Calculated properties

ordered Si₀.₅Ge₀.₂₅Sn₀.₂₅ (space group #8) by DFT-PBEsol => volume per atom 23.7 Å³/atom
NaSbSTe (space group #25) by DFT-PBE => volume per atom 27.3 Å³/atom
CdIn2S4 (space group Fd-3m) by DFT-PBEsol => volume per atom 22.8 Å³/atom; vs experiment: volume 22.48 Å³/atom (diffraction)
ordered AgCd₀.₅Mg₀.₅ (space group #123) by SevenNet-l3i5 (machine-learned potential) (remark: doubtful: it relaxed to a cell whose proportions differ from the given one's by over 8%) => volume per atom 19.1 Å³/atom; vs experiment: AgCd0.5Mg0.5 (Fm-3m): volume 18.29 Å³/atom (diffraction)
HfTiNb2N4 (space group P2/m), -1.5% biaxial strain in the (001) plane by MACE-MPA-0 (machine-learned potential) => volume per atom 10.7 Å³/atom
Mg₄H₇F (space group #38), uniaxial strain ε = -1.5% along [010] by PET-MAD-S 1.6 (machine-learned potential) => volume per atom 10.0 Å³/atom
La₂FeAlO₆ (space group #123), at p = 3 GPa by DFT-PBE => volume per atom 11.1 Å³/atom
GeSi₂O₆ (space group #21), uniaxial strain ε = +0.5% along [100] by DFT-PBEsol => volume per atom 14.6 Å³/atom